Calculated properties

| compound | symmetry | case | experiment | theory | remark | result |
|---|---|---|---|---|---|---|
| tetragonal As4GeMg2Si | I-4, #82 | - | - | SevenNet-l3i5 (machine-learned potential) | - | elastic constant C44 24.81 GPa; Poisson's ratio (Hill average) 0.351; longitudinal speed of sound in a polycrystal 4.704 km/s; transverse speed of sound in a polycrystal 2.251 km/s; elastic Debye temperature 258.1 K |
| RbNaCdO2 | C2/m | - | - | DFT-HSE06 | - | lowest optical phonon at the zone centre (negative if imaginary) 43.65 cm⁻¹ |
| monoclinic Br3Cd2Cl3 | C2, #5 | 0.5 GPa | - | DFT-PBEsol | doubtful | lattice constant b 6.445 Å |
| Mg2HgZnTe4 | R3m | - | - | DFT-r2SCAN | - | formation energy -0.70 eV/atom |
| tetragonal B2FeRhSr | I-4m2, #119 | - | - | DFT (LDA) | doubtful: it includes the strain energy of another functional's geometry | formation energy -0.36 eV/atom |
| orthorhombic AlGaSb2 | Pmm2, #25 | - | - | r2SCAN+D3(BJ)-ATM | doubtful | mean electronic relative permittivity 12.24; long-wavelength refractive index (mean over directions) 3.499 |
| low quartz (O2Si) | - | 4.5 GPa | O2Si (P3221) at ambient pressure: volume 12.55 Å³/atom (diffraction) | BKS (force field) | - | volume 11.6 Å³/atom |
| monoclinic O8Pb2Ti3 | C2/m, #12 | biaxially strained by +0.5% in the (010) plane | - | DFT-r2SCAN | - | static dielectric constant 61.8 |
| tetragonal BaLaMnO4 | I4mm, #107 | - | - | MGGAC | - | net magnetic moment 0.57 μB/atom |
| tetragonal CaNNi2Si2 | I4/mmm, #139 | - | - | DFT (LDA) | - | density of states within about 0.2 eV of the Fermi level 0.311 states/eV per atom |
| TaMn4Ru | F-43m | +1% biaxial strain in the (111) plane | - | BEEF-vdW | - | volume 12.6 Å³/atom |
| PdPtGe | P4/nmm | - | - | MS-PBEl | - | volume 15.6 Å³/atom |
| hexagonal Ag3BaMg2 | P6/mmm, #191 | - | - | WC | - | density of states within about 0.4 eV of the Fermi level 0.485 states/eV per atom; highest zone-centre vibration of the computed cell 266.8 cm⁻¹ |
| Zr3Co | Cmcm | +1.5% shear strain between [010] and [001] | - | DFT-PBEsol | without LO-TO splitting | highest zone-center phonon frequency 220 cm-1 |
| tetragonal Be2SSe | I-42d, #122 | - | - | DFT-PBEsol | - | elastic constant C13 59.47 GPa; elastic constant C33 144.6 GPa; elastic constant C44 74.72 GPa; Poisson's ratio (Hill average) 0.223; longitudinal speed of sound in a polycrystal 6.952 km/s; transverse speed of sound in a polycrystal 4.151 km/s |
| monoclinic Cu2Se2SiSrTe2 | C2, #5 | - | - | r2SCAN+rVV10 | - | hole mass (harmonic mean over directions) 1.154 m_e |
| tetragonal As2Ba2Mg2O | I4/mmm, #139 | - | - | DFT-PBEsol | - | calculated smallest direct gap 0.333 eV |
| rhombohedral AlIn4Sb5 | R3m, #160 | - | - | DFT-PBEsol | without LO-TO splitting | highest zone-center phonon frequency 304 cm-1 |
| trigonal AlInN3Sc | P3m1, #156 | -2.25% [1-100] uniaxial strain | - | HSE12 | - | calculated smallest direct gap 3.767 eV |
| orthorhombic Mo6NbTa | Amm2, #38 | - | - | DFT-PBEsol | without LO-TO splitting | highest zone-center phonon frequency 266 cm-1 |
| monoclinic Br2I4NaRb2Rh | C2/m, #12 | 1 GPa | - | DFT-PBEsol | without LO-TO splitting | highest zone-center phonon frequency 252 cm-1 |
| Nb2TiMo | F-43m | - | - | PET-OMAD-S (machine-learned potential) | - | volume 16.5 Å³/atom |
| wurtzite GeSi | P6_3mc, #186 | shear strain of +3.6% between the [11-20] and [0001] directions | Si0.5Ge0.5 (diamond-type random alloy, Fd-3m): highest zone-centre phonon 490 cm⁻¹ (film, 300 K, Raman scattering) | Tersoff (force field) | without LO-TO splitting | highest zone-center phonon frequency 454 cm-1 |
| Ca2Zn3La | P4/mmm | - | - | DFT-PBEsol | - | formation energy -0.23 eV/atom |